First-principles data

PET-OMat-S (machine-learned potential) predicts that monoclinic RuBi2FeO6 [No. 12] has a mean atomic volume of 12.9 Å^3/atom.
PBE predicts that trigonal ordered In0.5Al0.5N [No. 156] has a mean atomic volume of 13.3 Å^3/atom.
MACE-MPA-0 (machine-learned potential) predicts that orthorhombic Fe2CoPtB2 [No. 42] (remark: without LO-TO splitting) has a highest phonon wavenumber at q = 0 (without LO–TO splitting) of 525 cm⁻¹.
PBEsol gives monoclinic IrPdNi2Si4 [No. 6] ((010) biaxial strain, ε = +1%) a mean atomic volume of 13.2 Å^3/atom.
r2SCAN gives orthorhombic HfWSi4 [No. 22] a mean atomic volume of 14.7 Å^3/atom.
PBEsol gives monoclinic NiCu5 [No. 12] a mean atomic volume of 11.1 Å^3/atom.
AM05 predicts that B2 CoFe has a mean atomic volume of 10.9 Å^3/atom. When it is measured, the volume is 11.66 Å³/atom (diffraction).
PBE gives orthorhombic ScNbGe2 [No. 31] ((100) biaxial strain, ε = +0.75%) (remark: doubtful) a DOS within ~0.2 eV of EF of 0.279 states/eV per atom.
MACE-MPA-0 (machine-learned potential) gives rhombohedral MgInAlO4 [No. 160] (under uniaxial strain of +2% in the [1-100] direction) a mean atomic volume of 11.6 Å^3/atom.
PBE+D3(BJ) predicts that CdI2-type MgBr2 [P-3m1] has a ρ_calc of 3.864 g/cm3, an average distance from each atom to its closest neighbor of 2.673 Å, a lattice parameter along the a axis of 3.818 Å, a c lattice constant of 6.267 Å and an average nearest-neighbor distance at the 3-coordinate Br site of 2.673 Å. Measurements on MgBr2 (P-3m1) find a density of 3.72 g/cm³ (given as specific gravity) and a = 3.81, c = 6.26 Å (powder X-ray diffraction).
r2SCAN+rVV10 gives orthorhombic HfNbO4 [No. 59] ((001) biaxial strain, ε = +1.5%) a mean atomic volume of 11.0 Å^3/atom.
PBEsol gives tetragonal K2SnBrClI4 [No. 107] (remark: doubtful: the gap is so narrow that the bands may be inverted) an effective mass of electrons of 0.21 mₑ.
PBEsol predicts that monoclinic Ge11Si [No. 8] ((010) biaxial strain, ε = +1%) has a mean atomic volume of 23.1 Å^3/atom.
rev-vdW-DF2 gives monoclinic PtPdTe2S2 [No. 6] ((001) biaxial strain, ε = -0.8%) a mean atomic volume of 20.5 Å^3/atom.
LDA predicts that tetragonal TiWZn6 [No. 123] ((001) biaxial strain, ε = +3%) has a strain perpendicular to the (001) plane of -2.913 %.
PBE gives zinc-blende indium arsenide (under uniaxial strain of +2% in the [111] direction) a ΔE vs. the undeformed cell of 2.953 meV per atom and a uniaxial normal stress (compression negative) of 1.600 GPa.